Calculated properties

[optB88-vdW] AgCrSeTe [R3m], -3% biaxial strain in the (0001) plane: volume = 27.3 Å³/atom
[LDA] rhombohedral InAlO3 [R32]: volume = 10.3 Å³/atom
[PBEsol] rhombohedral PbB2GeO6 [R-3], +1.5% biaxial strain in the (0001) plane: volume = 11.1 Å³/atom
[MACE-MPA-0 (machine-learned potential)] orthorhombic YCuOS [Pmm2], at 10 GPa: volume = 15.6 Å³/atom
[PBE] cubic YGa3 [Pm-3m]: volume = 19.7 Å³/atom
[MACE-MPA-0 (machine-learned potential)] C40 NbSi2 [P6222]: volume = 14.7 Å³/atom; vs observed: volume 14.60 Å³/atom (diffraction)
[PET-OMAD-S (machine-learned potential)] tetragonal Ca3NiReSe7 [I4mm], at 3 GPa: volume = 21.3 Å³/atom
[PBEsol] ZrNbCN [R3m], +1% biaxial strain in the (0001) plane: volume = 11.6 Å³/atom
[PBEsol] monoclinic HfTi2V3N6 [C2/m], -2% uniaxial strain along [001]: volume = 9.1 Å³/atom
[PET-OMat-S (machine-learned potential)] Bi [P4/nmm], at 1.5 GPa: volume = 34.0 Å³/atom; vs observed: Bi (R-3m) at ambient pressure: volume 35.39 Å³/atom (diffraction)
[PET-OMat-S (machine-learned potential)] rhombohedral Cu2Se [R-3m]: volume = 21.4 Å³/atom; vs observed: Cu2Se (F-43m): volume 16.60 Å³/atom (diffraction)
[PET-OMAD-S (machine-learned potential)] orthorhombic BaPbPI [Pmm2]: volume = 46.3 Å³/atom
[LDA] InAlN2 [P3m1], +1.5% biaxial strain in the (0001) plane: volume = 12.9 Å³/atom
[PBE] cubic MoRuSi [F-43m]: volume = 16.3 Å³/atom
[PBEsol] monoclinic Na3Bi2 [C2/c]: volume = 29.9 Å³/atom
[PBE] ilmenite-type LiNbO3 [R-3]: volume = 11.4 Å³/atom; vs observed: volume 11.26 Å³/atom (diffraction)
[r2SCAN] orthorhombic CuPbAlAs2 [Pmmm]: volume = 25.8 Å³/atom
[GFN1-xTB (tight binding)] trigonal W4S3Se5 [P3m1], -1% biaxial strain in the (0001) plane: volume = 17.8 Å³/atom
[PBE+D3(BJ)] ReMoS3Se [P3m1]: volume = 17.5 Å³/atom
[PET-OMat-S (machine-learned potential)] fluorite CdF2 [Fm-3m], -2% biaxial strain in the (111) plane: volume = 13.7 Å³/atom; vs observed: unstrained CdF2 (Fm-3m): volume 13.03 Å³/atom (diffraction)
[PET-OMat-S (machine-learned potential)] TiWRu3Ni3 [Pmm2], +4.5% biaxial strain in the (100) plane: volume = 13.5 Å³/atom
[PET-MAD-S 1.6+D3(BJ) (machine-learned potential)] Na3LiS4 [P-3m1], -1.2% biaxial strain in the (0001) plane: volume = 19.5 Å³/atom
[PET-OMat-S+D3(BJ) (machine-learned potential)] rhombohedral Mg2HfGeO6 [R3], +1.5% biaxial strain in the (0001) plane: volume = 10.9 Å³/atom
[optB88-vdW] trigonal TaSnSe4 [P-3m1], -1.5% biaxial strain in the (0001) plane: volume = 24.6 Å³/atom
[LDA] monoclinic CoGe [C2/m], +1.6% biaxial strain in the (001) plane: volume = 12.8 Å³/atom
[PBEsol] monoclinic Li4MgGeO4 [C2/m]: volume = 9.3 Å³/atom
[PBE] B20 NiSi [P213], -1% biaxial strain in the (001) plane: volume = 11.5 Å³/atom; vs observed: unstrained NiSi (Pnma): volume 12.15 Å³/atom (diffraction)
[PBE+U] monoclinic AgInW2O8 [P2]: volume = 13.0 Å³/atom; vs observed: AgInW2O8 (P2/c): volume 12.95 Å³/atom (diffraction)
[MACE-MPA-0+D3(BJ) (machine-learned potential)] monoclinic Mg3Zn5S8 [Pm]: volume = 20.9 Å³/atom
[LDA] rhombohedral In6AlP4As3 [R3m], -0.5% uniaxial strain along [0001]: volume = 25.5 Å³/atom
[PBE] cubic CsSb2Se6 [Fd-3m]: volume = 34.9 Å³/atom
[PBE] orthorhombic Sc2YAl3O9 [Cmmm]: volume = 10.0 Å³/atom